DFT results

* cubic rubidium selenide(111) surface, 4.6 Å thin film: HSE06@PBE IP 3.6 eV
* ZnI2 (zinc iodide), Se atom occupying an I lattice site in a sheet, site fraction 1/24: r2SCAN meta-GGA IP 6.3 eV
* delafossite CuRhO2(11-20) surface in #166, 9.2 Å thin film: DFT (PBEsol) IP 4.6 eV
* SnPbPt2S3Se5, sheet: DFT (PBE) (remark: doubtful) IP 5.7 eV
* Sb2SSeTe in R3m, sheet, 1 layer: HSE06@PBE (remark: doubtful) IP 5.7 eV
* Sn2PtSSe5 in #8, sheet, 1-layer slab: DFT (PBE) (remark: doubtful) IP 6.1 eV
* ordered In0.2Al0.8P(11-20) surface in #160, 7.8 Å thin film: HSE03 IP 6.0 eV
* Ta2O5 (tantalum pentoxide) in #65, (010) facet, 19.5 Å thin film: DFT (PBEsol) IP 5.6 eV
* ThTe3 in P21/m, sheet, 2 layers: r²SCAN+D3(BJ) IP 5.8 eV
* Y2O3, (0001) film, about 10 Å thick, with Ga for the outermost Y: DFT (PBEsol) IP 6.4 eV
* MgGeO3 (magnesium metagermanate) in #12, (100) facet, 18.5 Å thin film: DFT (PBEsol) IP 7.9 eV
* AlSb (aluminum antimonide), (110) facet, 13.1 Å thin film: DFT (PBE) IP 4.7 eV [experimental value: ionisation energy = 5.22 eV (single crystal, (110) face, 2e+17 carriers per cm³, 300 K, p-type, photoemission threshold)]
* SrBr2 (strontium bromide) in #62, (100) facet, 11.5 Å thin film: DFT (PBEsol) IP 7.1 eV
* ordered TaAs0.5P0.5(010) surface in #44, 3.4 Å thin film: r2SCAN meta-GGA IP 4.9 eV
* rock-salt lithium hydride(001) surface, 22.1 Å thin film: rSCAN IP 4.3 eV
* Zn5S2Se2Te in I-4m2, (100) surface, 6.1 Å film: PBE+D3(BJ) IP 5.2 eV
* InTe (indium monotelluride) in #160, sheet, 1-layer slab: r2SCAN meta-GGA IP 5.7 eV
* zinc-blende titanium carbide(110) surface, 8.3 Å thin film: HSE06 hybrid DFT (remark: doubtful: the step to a band edge, which was taken from another method's bands, may not hold here) IP 3.8 eV
* cuprite (cuprous oxide), (111) facet, 7.2 Å thin film: DFT-LDA IP 5.2 eV [experimental value: ionisation energy = 5.62 eV (cuprite, simple cubic, (111) face, 300 K, photoemission with 6 eV laser light)]
* ordered In0.25Ga0.25Al0.5N(010) surface in #8, 8.1 Å thin film: DFT (PBEsol) IP 5.5 eV
* CdI2-type tin diselenide, sheet, 3 monolayers: PBE+D3(BJ) IP 5.9 eV
* CdP4 (cadmium tetraphosphide) in #14, (010) facet, 5.1 Å thin film: HSE06 hybrid DFT (remark: doubtful: the cells may differ in a second way, such as a distortion that only some of them made, so their differences needn't come from the stated change) IP 5.4 eV
* BAlN2 in Pmn21, (100) surface, 12.7 Å film: DFT (PBE) IP 5.0 eV
* theta-alumina(100) surface, 17.4 Å thin film: r2SCAN meta-GGA IP 7.1 eV